With PBEsol, we obtain for Ti3Co4Al5 [Pm] a unit cell dimension a of 5.408 angstrom, a unit-cell edge length b of 3.618 angstrom and a length of lattice vector c of 8.534 angstrom.

Calculations on the (010) surface of CsGaSe3 [P21/c] (12.8 Å film) with PBEsol yield a computed bandgap of 1.85 eV. When CsGaSe3 (P21/c) is measured, the optical gap is 2.17 eV (at an unstated temperature, by diffuse reflectance, on a powder).

With PET-OMat-S (machine-learned potential), we obtain for P substituting for C in hexagonal WC [P-6m2] (1 in 18) a substitution energy E_sub of 1.47 eV.

With PBEsol, we obtain for the (110) surface of Li3Cl2I [I4/mmm] (5.5 Å film) a conduction band minimum below the vacuum level of 1.62 eV.

Calculations on the (11-20) face of δ-tungsten mononitride [P-6m2] (5.7-Å-thick slab) with PBEsol yield a density of states within about 0.2 eV of the Fermi energy of 0.333 states/eV per atom.

Calculations on the (11-20) face of trigonal CdMgSSe [P3m1] (4.2-Å-thick slab) with BLYP yield an E_vac − E_VBM of 6.07 eV.

Calculations on neutral Cu on the Se site (Cu_Se) in monoclinic Cu3Se2 [Cm] (supercell size: 30 atoms) with r2SCAN (remark: doubtful) yield a density of states within about 0.4 eV of the Fermi energy of 0.474 states/eV per atom.

Calculations on Au incorporated on the Zn sublattice (Au_Zn) in trigonal ZnMg2O3 [P-3m1] (substituted fraction x = 1/4) with rSCAN yield a computed energy separation between the highest filled and lowest empty states of 0.649 eV.

With PBEsol, we obtain for the (11-20) face of trigonal Al3P2As [P3m1] (9.8-Å-thick slab) an E_vac − E_VBM of 5.57 eV.

Calculations on rhombohedral CrZr2HfN4 [R3m] with LDA yield a density of states within about 0.4 eV of the Fermi energy of 0.305 states/eV per atom, a spin polarisation in the vicinity of the Fermi level of -18.98 % and a largest local magnetic moment (spin contribution) of 1.986 μB.

Calculations on a neutral missing N atom (v_N) (site 1 of 2) in beta-germanium nitride [P63/m] (supercell size: 28 atoms) with PBEsol yield a computed largest spacing between adjacent energy levels near the Fermi level of 0.440 eV and a computed energy separation between the highest filled and lowest empty states of 0.000 eV.

With PET-OMAD-S (machine-learned potential), we obtain for a 2D sheet of HfGe3Se6S2 (remark: doubtful: the cell and its end members may not have kept one structure) an alloy formation energy referenced to the corresponding Ge2Se3S and Hf2Se3S sheets of 77.44 meV/atom.

With PBEsol, we obtain for the (100) face of monoclinic Al3Co2 [C2/m] (11.1-Å-thick slab) an average distance from each atom to its closest neighbor of 2.374 angstrom, a height difference between the highest and lowest nuclei in the film of 9.633 angstrom and a shortest interatomic distance d_min of 2.333 angstrom.

With PBEsol, we obtain for a sheet of SnGeC2 an E_vac − E_VBM of 4.75 eV.

Calculations on As incorporated on the Se sublattice (As_Se) (site 1 of 3) in monoclinic Bi2Sb2S3Se3 [Cm] (substituted fraction x = 1/9) with PBE+D3(BJ) yield a computed largest spacing between adjacent energy levels near the Fermi level of 0.427 eV and a computed energy separation between the highest filled and lowest empty states of 0.000 eV.

Calculations on As substituting for Si (next to 3 Hf, 2 Si and 4 Ti) in HfTiSi2 [Pmn21] (1 in 16) with PET-MAD-S 1.6 (machine-learned potential) yield a substitution energy E_sub of 0.33 eV.

With PBE+D3(BJ), we obtain for a neutral missing C atom (v_C) in 2H-silicon carbide [P63mc] (supercell size: 36 atoms) a computed largest spacing between adjacent energy levels near the Fermi level of 1.463 eV and a computed energy separation between the highest filled and lowest empty states of 0.000 eV. When undoped SiC (2H, P63mc) is measured, the band gap is 3.2 eV.

With LDA, we obtain for a 2D sheet of monoclinic As2Sb2Se3Te3 [Cm] (thickness 1 layer) an energy of cleavage of 0.46 J/m².

Calculations on trigonal Hg8SeS3Te4 [P3m1] with PET-OMat-S (machine-learned potential) yield an atomic volume of 32.4 Å3/atom.

With PBE, we obtain for a neutral missing Al atom (v_Al) in orthorhombic AlGaAsSb [Pmm2] (vs. pure elements, 32 atoms/cell) an energy of formation of 2.57 eV.

With LDA, we obtain for the (001) face of cubic sodium thioantimonate [I-43m] (17.8-Å-thick slab) an E_vac − E_VBM of 6.05 eV.

With PBE+D3(BJ), we obtain for neutral S on the Se site (S_Se) in hexagonal MoTiS2Se2 [P-6m2] (vs. pure elements, 24 atoms/cell) an energy of formation of -0.45 eV.

With PW91, we obtain for monoclinic ordered Ti1.5Zr1.5N2 [Cm] an atomic volume of 13.2 Å3/atom.

Calculations on Bi incorporated on the Pb sublattice (Bi_Pb) in rhombohedral SnPbSeTe [R3m] (14.3% Bi substitution) with PBEsol yield a unit cell dimension a of 4.385 angstrom, a length of lattice vector c of 21.58 angstrom, a mean dopant–neighbour distance over the 6 closest atoms of 3.063 angstrom and an atomic volume change ΔΩ/Ω0 of 0.844 %.

With PBE+D3(BJ), we obtain for neutral S on the Cl site (S_Cl) in monoclinic NbS2Cl2 [C2/m] (supercell size: 30 atoms) a cell spin magnetic moment of 1 μB and a largest local magnetic moment (spin contribution) of 0.321 μB.

With LDA, we obtain for a 2D sheet of monoclinic ordered W0.5Mo0.5O2 [Cm] (thickness 1 layer) a conduction band minimum below the vacuum level of 5.63 eV.

Calculations on AlN [F-43m] with r2SCAN yield an atomic volume of 10.4 Å3/atom. As measured, AlN (P63mc) has a volume of 10.43 Å³/atom (diffraction).

With r2SCAN, we obtain for Rh2O3(II)-type indium oxide an atomic volume of 12.3 Å3/atom. In the lab, In2O3 (R-3c) shows a volume of 12.61 Å³/atom (diffraction).

With PET-OMat-S+D3(BJ) (machine-learned potential), we obtain for a neutral missing Na atom (v_Na) (6-fold site) in hexagonal Sr2Na2CS [P-6] (vs. pure elements, 36 atoms/cell) an energy of formation of 0.36 eV.

With PBEsol, we obtain for the (11-20) face of WC-type niobium nitride (11.8-Å-thick slab) (remark: doubtful: it includes the strain energy of another functional's geometry) a specific surface energy of 3.17 J/m².

Calculations on a neutral missing Si atom (v_Si) (site 1 of 7) in monoclinic ordered Sn0.125Si0.875C [Pm] (vs. pure elements, 32 atoms/cell) with PET-OMat-S (machine-learned potential) yield an energy of formation of 7.03 eV.

With r2SCAN, we obtain for rhombohedral nickel(III) oxide [R-3c] a density of states within about 0.4 eV of the Fermi energy of 0.339 states/eV per atom, a spin polarisation in the vicinity of the Fermi level of 99.76 % and a largest local magnetic moment (spin contribution) of 0.962 μB.